DFT results

According to rSCAN, Ag3AuCu2Sn2 (space group Amm2) has a cell volume per atom of 17.4 Å³ per atom. At the DFT (PBE) level, rhombohedral magnesium selenide (space group R3m) shows a cell volume per atom of 26.9 Å³ per atom. According to DFT (PBE), zinc telluride has a cell volume per atom of 29.5 Å³ per atom. In the lab, it shows a volume of 28.08 Å³/atom (diffraction). According to DFT (PBEsol), W2RuFe3 (space group Ama2) (-0.5% biaxial strain in the (010) plane) has a cell volume per atom of 12.4 Å³ per atom. At the PET-OMat-S (machine-learned potential) level, orthorhombic Co1 Ni1 Pt2 (space group Cmmm) (under biaxial strain of +1.5% in the (100) plane) (remark: not the ground state) shows a cell volume per atom of 13.7 Å³ per atom. At the DFT-LDA level, trigonal Cd3 S1 Se1 Te1 (space group P3m1) (under biaxial strain of +3% in the (0001) plane) shows a cell volume per atom of 28.6 Å³ per atom. According to MACE-MPA-0 (machine-learned potential), tetragonal O6 Ru1 Sn1 Sr2 (space group I4/m) has a cell volume per atom of 13.2 Å³ per atom. At the PW91 level, CsCl-type RbI (space group Pm-3m) shows a cell volume per atom of 44.9 Å³ per atom. When RbI (Fm-3m) is measured, the volume is 49.47 Å³/atom (diffraction). According to PET-MAD-S 1.6 (machine-learned potential), trigonal Mg2 S1 Se3 Zn2 (space group P3m1) has a cell volume per atom of 23.7 Å³ per atom. According to PBE+D3(BJ), W2Se3Te (space group P3m1) (P3m1 order with 24% unlike pairs) has a cell volume per atom of 20.9 Å³ per atom. According to r2SCAN meta-GGA, rhombohedral ordered In₀.₆Ga₀.₄As (space group R3m) (under biaxial strain of +0.8% in the (112̄0) plane) has a cell volume per atom of 26.5 Å³ per atom. According to MACE-MPA-0 (machine-learned potential), tetragonal zirconium(IV) silicate (space group P4̄m2) has a cell volume per atom of 10.6 Å³ per atom. Measurements on ZrSiO4 (I41/amd) find a volume of 10.86 Å³/atom (diffraction). At the PBE+D3 level, tetragonal ordered Mg₀.₇₅Zn₀.₂₅O (space group P4/mmm) shows a cell volume per atom of 9.5 Å³ per atom. At the DFT (PBEsol) level, trigonal Ge2 Sn1 Te3 (space group P3̄m1) (under biaxial strain of +2% in the (0001) plane) shows a cell volume per atom of 27.9 Å³ per atom. According to CHGNet 0.3.0+D3(BJ) (machine-learned potential), ceria (cerium(IV) oxide) (under biaxial strain of +1% in the (111) plane) has a cell volume per atom of 13.5 Å³ per atom. As measured, unstrained CeO2 (Fm-3m) has a volume of 13.20 Å³/atom (diffraction). At the r2SCAN meta-GGA level, ReFeAs (space group P-62m) (remark: doubtful) shows a cell volume per atom of 13.1 Å³ per atom. According to MACE-MPA-0 (machine-learned potential), ScSi2TaO8 (space group I-4m2) (-0.75% biaxial strain in the (110) plane) has a cell volume per atom of 10.7 Å³ per atom. According to DFT (PBE), tetragonal Bi1 O6 Pb2 Sc1 (space group P4/mmm) (at p = 1.5 GPa) has a cell volume per atom of 14.6 Å³ per atom. According to MACE-MPA-0 (machine-learned potential), monoclinic niobium diantimonide (space group C2/m) (under biaxial strain of +0.8% in the (010) plane) has a cell volume per atom of 22.8 Å³ per atom. Experiment gives unstrained NbSb2 (C2/m) a volume of 22.25 Å³/atom (130 K, diffraction). At the AM05 level, rock-salt HfC (space group Fm-3m) shows a cell volume per atom of 12.2 Å³ per atom. According to DFT (PBE), W (space group Im-3m) has a cell volume per atom of 16.1 Å³ per atom. Measurements on it find a volume of 15.85 Å³/atom (298 K, diffraction). According to r2SCAN meta-GGA, B1 lanthanum monoselenide has a cell volume per atom of 28.4 Å³ per atom. As measured, LaSe (Fm-3m) has a volume of 27.82 Å³/atom (diffraction). At the PBE+D3(BJ) level, rhombohedral Bi1 Sb1 Se1 Te2 (space group R3m) (under biaxial strain of +2.4% in the (0001) plane) shows a cell volume per atom of 31.3 Å³ per atom. According to DFT (PBE), hexagonal Ga1 Mn6 Sc1 Sn5 (space group P6̄m2) has a cell volume per atom of 17.0 Å³ per atom. At the PBEsol+D3 level, trigonal Cd1 Hg1 S1 Se1 (space group P3m1) (-0.8% axial strain in the [0001] direction) shows a cell volume per atom of 25.5 Å³ per atom. At the DFT (PBEsol) level, hexagonal S2 Sc1 Tl1 (space group P6₃/mmc) (under biaxial strain of +1% in the (101̄0) plane) shows a cell volume per atom of 22.5 Å³ per atom. According to DFT (PBE), trigonal Al1 In1 P1 Sb1 (space group P3m1) (under biaxial strain of +2% in the (101̄0) plane) has a cell volume per atom of 28.7 Å³ per atom. At the PET-OMAD-S (machine-learned potential) level, orthorhombic Al1 As3 Sr3 (space group Cmce) (-3% axial strain in the [100] direction) shows a cell volume per atom of 27.6 Å³ per atom. In the lab, unstrained Al1 As3 Sr3 (Cmce) shows a volume of 28.48 Å³/atom (200 K, diffraction). At the r2SCAN meta-GGA level, rhombohedral ordered AlP₀.₅Sb₀.₅ (space group R3m) shows a cell volume per atom of 24.8 Å³ per atom. At the DFT (PBEsol) level, monoclinic Bi7 Cs3 Se12 (space group Cm) (-1% axial strain in the [100] direction) shows a cell volume per atom of 32.4 Å³ per atom. When unstrained Bi7 Cs3 Se12 (Cm) is measured, the volume is 33.29 Å³/atom (293 K, diffraction). At the GFN1-xTB (tight binding) level, hexagonal tungsten sulfide selenide (space group P6̄m2) (-2.25% axial strain in the [112̄0] direction) shows a cell volume per atom of 17.6 Å³ per atom. According to DFT (PBEsol), monoclinic Ge1 Ni3 Pt1 Si3 (space group Pm) (-1.2% axial strain in the [010] direction) has a cell volume per atom of 12.9 Å³ per atom.